Task: estimate the r2SCAN meta-GGA result for Li4Sr3Si2N6 [C2/m].
Answer: magnetization M 0.0 μB per atom

Task: estimate the HSE06 hybrid DFT result for Cs2CoF5 [Cmmm].
Answer: magnetization M 0.0 μB per atom

Task: estimate the HSE06 hybrid DFT result for Sr3Co2O6 [C2/m] (remark: the magnetic order is undecided).
Answer: magnetization M 0.0 μB per atom
In experiments on Sr3Co2O6 (R-3c), the saturation moment per atom is 0.4091 μB (powder, in a saturating field, SQUID magnetometry).

Task: estimate the r2SCAN meta-GGA result for Cr3NbS8 [R-3m].
Answer: magnetization M 0.6 μB per atom

Task: estimate the r2SCAN+rVV10 result for SrInBi2 [P4/mmm].
Answer: magnetization M 0.0 μB per atom

Task: estimate the r2SCAN meta-GGA result for La5Cu19P12 [P-62m].
Answer: magnetization M 0.0 μB per atom

Task: estimate the r2SCAN+rVV10 result for Mg2SnSe4 [Pnma].
Answer: magnetization M 0.0 μB per atom

Q: What does r2SCAN+rVV10 give for HgBiSb [C2/m]?
A: The magnetization M is 0.0 μB per atom.